Within vdW-DF2, a neutral tellurium antisite on the molybdenum site in MoS3TeTi (space group #156) (24-atom cell) is found to have a DOS near EF (about ±0.4 eV) of 0.491 states/eV per atom, a DOS spin polarization near EF of 10.10 %, a total spin moment ms of the cell of 0.604 μ_B and a maximum atom-resolved spin moment of 0.145 μ_B.
A neutral lithium antisite on the silver site in AgLi6Zn (space group #166) (32-atom cell) was studied in DFT (PBEsol), where its DOS near EF (about ±0.4 eV) equals 0.426 states/eV per atom.
Ba3Al3SiGe2 (space group R32) was studied in r2SCAN meta-GGA, where its DOS near EF (about ±0.4 eV) equals 0.484 states/eV per atom and its alloy formation enthalpy from the P-6m2 parent compounds BaAlGe and BaAlSi equals -0.392 meV atom⁻¹.
Li (space group Fm-3m) was studied in LAK, where its DOS near EF (about ±0.4 eV) equals 0.445 states/eV per atom, its polarization-averaged intraband plasma energy equals 7.017 eV and its directionally averaged resistivity–mean free path product equals 9.589 10⁻¹⁶ Ω m². Experiment gives Li (Im-3m) a plasma energy of 6.4 eV (by fitting optical data).
Within r2SCAN meta-GGA, WSiC2 (space group R3m) is found to have a DOS near EF (about ±0.4 eV) of 0.387 states/eV per atom.
Within DFT (PBEsol), aluminum replacing silicon (site 1 of 3) in CGe4Si3 (space group #160) (1 in 12) is found to have a DOS near EF (about ±0.4 eV) of 0.119 states/eV per atom.
Within PBE+D4, the neutral vacancy (site 2 of 8) in Rb (space group #1) (24-atom cell) is found to have a DOS near EF (about ±0.4 eV) of 0.896 states/eV per atom.
Within PBE+D3(BJ), Be (space group #194) is found to have a DOS near EF (about ±0.4 eV) of 0.067 states/eV per atom.
hexagonal close-packed Re was studied in r2SCAN+rVV10, where its DOS near EF (about ±0.4 eV) equals 0.785 states/eV per atom.
Bismuth replacing germanium in GeSi7 (space group #146) (1 in 4) was studied in rSCAN, where its DOS near EF (about ±0.4 eV) equals 0.158 states/eV per atom.
Al5GaP6 (space group #12) was studied in DFT (PBE), where its DOS near EF (about ±0.4 eV) equals 0.211 states/eV per atom.
A neutral germanium vacancy (site 2 of 2) in CGeSi2 (space group #160) (32-atom cell) was studied in DFT-LDA (remark: doubtful: the average over energy may be far from the value at the Fermi level itself, and can even change the other way), where its DOS near EF (about ±0.4 eV) equals 0.172 states/eV per atom.
Within DFT (PBE), lead replacing titanium (site 2 of 2) in HfN4Ti3 (space group #65) (16.7% Pb) is found to have a DOS near EF (about ±0.4 eV) of 0.498 states/eV per atom.
Within DFT (PBE), manganese replacing titanium in C4Ta3Ti (space group #221) (1 in 4) is found to have a DOS near EF (about ±0.4 eV) of 0.368 states/eV per atom, a DOS spin polarization near EF of 3.65 %, a total spin moment ms of the cell of 2.642 μ_B and a maximum atom-resolved spin moment of 2.629 μ_B.
Within DFT (PBE), C1b AuMnSb (remark: not the ground state) is found to have a DOS near EF (about ±0.4 eV) of 0.498 states/eV per atom, a DOS spin polarization near EF of -41.44 % and a maximum atom-resolved spin moment of 4.143 μ_B. As measured, AuMnSb (F-43m) has an ordered moment of 4.2 μB (for Mn).
Within DFT (PBEsol), oxygen replacing carbon in CNTa4 (space group #164) (1 in 4) is found to have a DOS near EF (about ±0.4 eV) of 0.401 states/eV per atom.
Within DFT-LDA, phosphorus replacing carbon (next to 4 Si) in C2GeSi2Sn (space group #156) (1 in 8) is found to have a DOS near EF (about ±0.4 eV) of 0.126 states/eV per atom.
Within DFT-LDA, Zn substituting for Al in B2 AlNi (space group Pm-3m) (1 in 16) is found to have a DOS near EF (about ±0.4 eV) of 0.453 states/eV per atom.
Y2CuAu (space group Fm-3m) was studied in WC, where its DOS near EF (about ±0.4 eV) equals 0.699 states/eV per atom.
Within r2SCAN meta-GGA, a neutral Si vacancy in C54 TiSi2 (space group Fddd) (36-atom cell) is found to have a DOS near EF (about ±0.4 eV) of 0.404 states/eV per atom.
Pb substituting for In (next to 3 In and 11 Li) in Li5In4 (space group P-3m1) (1 in 16) was studied in vdW-DF, where its DOS near EF (about ±0.4 eV) equals 0.170 states/eV per atom.
Within DFT (PBE), a neutral aluminum vacancy (next to 4 Al and 2 Au) in AgAl6AuHf4 (space group #12) (36-atom cell) is found to have a DOS near EF (about ±0.4 eV) of 0.722 states/eV per atom.
Within vdW-DF2, NbMo3Se8 (space group Pmm2) (remark: doubtful) is found to have a DOS near EF (about ±0.4 eV) of 0.275 states/eV per atom.
A neutral silicon antisite on the platinum site in orthorhombic PtSi (32-atom cell) was studied in SCAN, where its DOS near EF (about ±0.4 eV) equals 0.279 states/eV per atom.